Computed values

- TiVO4 (Pc): DFT (PBEsol) volume 10.0 Å³ per atom
- Pt2AuAg (C2/m): EAM (force field) volume 15.6 Å³ per atom
- rock salt KCl: SevenNet-0 (machine-learned potential) volume 32.3 Å³ per atom [experiment: volume 30.94 Å³/atom (diffraction)]
- Hf6CoNi3Si6 (Cm): DFT (r2SCAN) volume 15.0 Å³ per atom
- NaGaTe2 (I-42d): DFT (r2SCAN) volume 33.7 Å³ per atom
- SrCa2Hg3 (P-3m1): DFT (PBEsol) volume 27.3 Å³ per atom
- MgGeO3 (C2/m): SevenNet-l3i5+D3(BJ) (machine-learned potential) volume 10.3 Å³ per atom [experiment: MgGeO3 (C2/c): volume 10.88 Å³/atom (293 K, diffraction)]
- HfSn3S8 (C2/m): r2SCAN+D3(BJ) volume 22.9 Å³ per atom
- CaSnO3 (Pnma): SevenNet-l3i5+D3(BJ) (machine-learned potential) volume 12.6 Å³ per atom [experiment: volume 12.42 Å³/atom (diffraction)]
- Ga3PAs2 (Imm2): DFT (PBE) volume 22.7 Å³ per atom
- ordered K0.6Na0.4Cl (Immm): MACE-MPA-0+D3(BJ) (machine-learned potential) volume 27.2 Å³ per atom
- wurtzite GaN: DFT (PBE) volume 12.2 Å³ per atom [experiment: volume 11.52 Å³/atom (diffraction)]
- FeNi (Pm-3m): DFT-LDA volume 10.6 Å³ per atom [experiment: FeNi (P4/mmm): volume 11.49 Å³/atom (diffraction)]
- YAlN2 (P4/mmm): PET-OMat-S+D3(BJ) (machine-learned potential) volume 11.9 Å³ per atom
- Zn3F2Br4 (I4/mmm): DFT (PBEsol) volume 24.0 Å³ per atom
- ordered Cs0.5Rb0.5Br (P4/mmm): DFT-LDA volume 33.6 Å³ per atom